Sr₂Mo₄SiGe₃C₂ (I4mm, #107) by r²SCAN -> V/N 17.1 Å³/atom
SrCu4Sb2 (R-3m) by GGA-PBEsol -> V/N 18.8 Å³/atom
ScCdInO₄ (R3m, #160) by vdW-DF3-opt1 -> V/N 13.7 Å³/atom
hcp Au (P63/mmc) by OFR2 -> V/N 17.2 Å³/atom; vs expt.: volume 17.77 Å³/atom (diffraction)
Ga₅P₂As₃ (C2, #5) by SevenNet-0 (machine-learned potential) -> V/N 22.5 Å³/atom
TiHf₄ (R3̄m, #166) by LDA (remark: doubtful) -> V/N 19.6 Å³/atom
CuIn₂AsTe₂ (I4̄m2, #119) by PET-OMAD-S (machine-learned potential) -> V/N 29.3 Å³/atom
YTa₃Al₈ (R3m, #160) by SOGGA -> V/N 16.4 Å³/atom
MnFe2Si (Fm-3m) by GGA-PBEsol -> V/N 10.5 Å³/atom; vs expt.: volume 10.92 Å³/atom (diffraction)
GeSi₂ (I4̄m2, #119) by GFN1-xTB (tight binding) -> V/N 22.7 Å³/atom
Cu₄Sn (I4/m, #87), +1.6% biaxial strain in the (001) plane by optB88-vdW -> V/N 14.1 Å³/atom
La2Y3Ta2O12 (C2/m) by HSE06 -> V/N 14.2 Å³/atom
manganese fluorotitanate (MnTiF₆) (R3̄, #148) by PET-OMat-S (machine-learned potential) -> V/N 15.7 Å³/atom
SnHfO3 (R3m), started as R3c by MS0 -> V/N 14.2 Å³/atom
InAuSb₂ (Cmmm, #65) by GGA-PBEsol -> V/N 25.5 Å³/atom
RbK₂NaI₄ (P2/m, #10) by PET-MAD-S 1.6 (machine-learned potential) -> V/N 43.0 Å³/atom
Cd₂Zn₂S₃Se (Cmm2, #35), +3.6% uniaxial strain along [010] by MACE-MPA-0 (machine-learned potential) -> V/N 24.2 Å³/atom
wurtzite boron monoarsenide (P6₃mc, #186), at 4 GPa by r²SCAN -> V/N 13.3 Å³/atom; vs expt.: BAs (F-43m) at ambient pressure: volume 13.63 Å³/atom (diffraction)
VInF₃ (Pm3̄m, #221), -3% biaxial strain in the (111) plane by PBEsol+U -> V/N 14.2 Å³/atom
4Hb-tantalum disulphide, +1% biaxial strain in the (0001) plane by HSE06+D3(BJ) -> V/N 18.1 Å³/atom; vs expt.: unstrained TaS2 (Fmm2): volume 35.06 Å³/atom (diffraction)
InGa₂Al₃Sb₆ (P3m1, #156), -1% biaxial strain in the (11-20) plane by AM05 -> V/N 29.7 Å³/atom
CsKSb₂O₄ (C2, #5) by OFR2 (remark: doubtful: it relaxed to a cell whose proportions differ from the given one's by over 8%) -> V/N 21.6 Å³/atom
Zr₄CP₃ (Pm3̄m, #221) by MS0 -> V/N 17.2 Å³/atom
B₄NPAs₂ (Pm, #6) by r²SCAN -> V/N 11.1 Å³/atom